{"compound": "2H-AlAuO2", "space_group": "P6_3/mmc", "method": "PBE", "density ρ [g cm⁻³]": 9.264, "mean NN distance [Å]": 1.989, "unit-cell parameter a [Å]": 2.932, "c-axis lattice parameter [Å]": 12.32, "⟨d⟩ from the Al site to its 6 NNs [Å]": 1.941}
{"compound": "NbInO2", "space_group": "R-3m", "method": "PBEsol", "density of states within about 0.2 eV of the Fermi energy [states/eV per atom]": 0.490, "mean Fermi speed [10⁵ m/s]": 5.119}
{"compound": "Ga6InSb7", "space_group": "R3m", "method": "PET-MAD-S 1.6 (machine-learned potential)", "remark": "without LO-TO splitting", "highest optical phonon frequency at Γ [cm^-1]": 222}
{"compound": "AuPdGe2", "space_group": "Pmn2_1", "method": "PBEsol", "formation enthalpy [eV/atom]": -0.2}
{"compound": "Mo2F5", "space_group": "C2/c", "system": "constrained to the Cr2F5 lattice", "method": "r2SCAN", "largest local spin magnetic moment μ_spin [Bohr magnetons]": 2.068}
{"compound": "SnCu3", "space_group": "P-6m2", "lab value": "SnCu3 (Cmcm): volume = 14.27 Å³/atom (293 K, diffraction)", "method": "LDA", "cell volume per atom [Å³ per atom]": 14}
{"compound": "PtSn3S8", "space_group": "R-3m", "method": "PBE", "formation enthalpy [eV/atom]": -0.4}
{"compound": "Ga2TeSe", "space_group": "P-6m2", "system": "-2% uniaxial strain along [11-20]", "method": "PET-OMAD-S+D3(BJ) (machine-learned potential)", "cell volume per atom [Å³ per atom]": 25}
{"compound": "CoGe2", "space_group": "P-3m1", "method": "PBEsol", "formation enthalpy [eV/atom]": 0.0}
{"compound": "CdMgGeSiO6", "space_group": "R3", "method": "PBEsol", "formation enthalpy [eV/atom]": -2.2}
{"compound": "beta-AlCo", "system": "ε = +2.25% along [001], all other strain components zero", "method": "WC", "density of states within about 0.2 eV of the Fermi energy [states/eV per atom]": 0.431}
{"compound": "β-Si3N4", "space_group": "P63/m", "system": "+1% biaxial strain in the (10-10) plane", "method": "mBJ", "harmonic average of the effective mass of holes over crystal directions [m_e]": 1.186}
{"compound": "VSiC2", "space_group": "P3m1", "system": "constrained to the NbSiC2 lattice", "method": "PBE", "density of states within about 0.4 eV of the Fermi energy [states/eV per atom]": 0.543, "DOS spin polarization near E_F [%]": 23.15, "largest local spin magnetic moment μ_spin [Bohr magnetons]": 0.719}
{"compound": "CdHgS2", "space_group": "P4/mmm", "method": "PBE", "cell volume per atom [Å³ per atom]": 21}
{"compound": "AlB2Sb2P", "space_group": "P3m1", "method": "revTPSS", "theoretical band gap [eV]": 0.0}
{"compound": "wurtzite-stannite Cu2MgSiSe4", "method": "LDA", "theoretical minimum direct band gap [eV]": 0.688}